Computed values

1. GeSi5 (space group P2/m), at 2 GPa: SevenNet-0 (machine-learned potential) lowest optical phonon at the zone centre (negative if imaginary) 90.53 cm⁻¹
2. Sn2Mo2SSe7 (space group #156), under biaxial strain of +1.6% in the (11-20) plane, other dimensions fixed: rev-vdW-DF2 density of states within about 0.4 eV of the Fermi level 0.381 states/eV per atom, energy relative to the unstrained cell 3.036 meV/atom, mean in-plane stress, positive in tension 1.240 GPa
3. Pb3ZrNb2O9 (space group Cmmm), +1.6% biaxial strain in the (001) plane: PET-OMat-S (machine-learned potential) energy relative to the unstrained cell 7.182 meV/atom, mean in-plane stress, positive in tension 4.890 GPa
4. K2HfF6 (potassium hexafluorohafnate) (space group #15): DFT (LDA) volume 13 Å³ per atom
5. NaCrSe2 (space group #166), +1.5% uniaxial strain parallel to [1-100]: WC magnetic moment 0.8 μB per atom; vs measured: unstrained NaCrSe2 (R-3m): saturation moment per atom 0.75 μB (single crystal, in a saturating field, 2 K, SQUID magnetometry)
6. IrAl3 (space group #221): DFT-PBE (remark: doubtful) mean Fermi velocity 9.363 10⁵ m/s
7. MgZn (space group #51): CHGNet 0.3.0 (machine-learned potential) volume 18 Å³ per atom
8. In2GaPAs2 (space group Cm), +2% biaxial strain in the (001) plane: DFT-PBEsol (remark: without LO-TO splitting) highest zone-center phonon 325 cm⁻¹
9. HfV2Si3 (space group #65): PET-OMAD-S (machine-learned potential) bulk modulus 151 GPa
10. YMn3Nb3Ge6 (space group #183), +0.8% (0001) biaxial strain: DFT-r2SCAN magnetic moment 0.6 μB per atom
11. Ti2IrCo2Al (space group #38), under biaxial strain of +1.5% in the (100) plane, other dimensions fixed: DFT-PBEsol mean distance to the nearest neighbour 2.540 Å, shortest distance from Al to its first shell of neighbours 2.588 Å, longest distance from Al to its first shell of neighbours 2.820 Å
12. Pb3GeTe4 (space group #8), under an applied pressure of 3 GPa: rev-vdW-DF2 calculated smallest direct gap 0.593 eV
13. AlIn3PSb3 (space group R3m): DFT (LDA) (remark: doubtful: the gap is so narrow that the bands may be inverted) electron effective mass 0.15 electron masses
14. PtPdSi2 (space group Pmn21): DFT-PBEsol volume 15 Å³ per atom
15. K2Se (potassium selenide) (space group #225), lattice parameters set to K2Te values: LDA (VWN) calculated band gap 1.5 eV
16. rock-salt PbTe (space group Fm-3m), -2.4% uniaxial strain along [001]: DFT-r2SCAN lowest optical phonon at the zone centre (negative if imaginary) 27.41 cm⁻¹
17. MoGaAs (space group #107), +1.6% (110) biaxial strain: DFT (LDA) calculated band gap 0.0 eV
18. Mg2Te3O8 (space group #15): DFT-r2SCAN calculated band gap 3.8 eV
19. Fe2Co3Ga (space group #123), under biaxial strain of +3% in the (100) plane, other dimensions fixed: DFT-PBEsol density of states within about 0.2 eV of the Fermi level 0.485 states/eV per atom, spin polarisation near the Fermi level -24.73 %, largest spin moment on one atom 2.789 μB, mean in-plane stress, positive in tension 11.61 GPa
20. HfGeO4 (space group P-4m2): MACE-MPA-0 (machine-learned potential) volume 11 Å³ per atom; vs measured: HfGeO4 (I41/a): volume 10.34 Å³/atom (diffraction)
21. Ga8Te3Se3S2 (space group #8): SevenNet-0+D3(BJ) (machine-learned potential) (remark: without LO-TO splitting) highest zone-center phonon 282 cm⁻¹
22. TiSi (titanium monosilicide) (space group #65), +2% uniaxial strain parallel to [100]: DFT-PBE lowest optical phonon at the zone centre (negative if imaginary) 148.7 cm⁻¹
23. K3LiO2 (space group #224), under an applied pressure of 4 GPa: PET-OMat-S (machine-learned potential) volume 18 Å³ per atom
24. Sn3GeSSe7, sheet, -1% biaxial strain in its plane: DFT-PBE (remark: doubtful) ionization energy 5.9 eV
25. FeCoPtNi (space group #25), -0.8% uniaxial strain parallel to [010]: DFT-PBEsol longest distance from Fe to its first shell of neighbours 2.619 Å, mean transverse strain 0.323 %
26. La3Ti2N3O4 (space group I-4m2): SevenNet-l3i5 (machine-learned potential) volume 14 Å³ per atom
27. BaCaMn2Bi4 (space group #99): SevenNet-l3i5 (machine-learned potential) (remark: not the ground state) formation energy -0.3 eV per atom
28. Pb2FeCoO6 (space group #225), under an applied pressure of 8 GPa: vdW-DF-cx magnetic moment 0.4 μB per atom
29. CuPt-ordered Ga2PAs (space group #160): DFT-PBEsol hole mass (harmonic mean over directions) 0.138 m_e, shear modulus (Hill average) 48.04 GPa, Young's modulus (Hill average) 119.3 GPa, elastic constant C11 149.1 GPa, elastic constant C12 45.22 GPa
30. Ni2AgIn (space group P-6m2), +1.5% biaxial strain in the (0001) plane: MACE-MPA-0 (machine-learned potential) volume 17 Å³ per atom
31. InTe, sheet, +0.5% uniaxial strain in its plane, at right angles to a shortest lattice vector: HSE06@PBE calculated band gap 1.9 eV
32. ScB4N5 (space group #160): DFT-r2SCAN hole mass (harmonic mean over directions) 0.718 m_e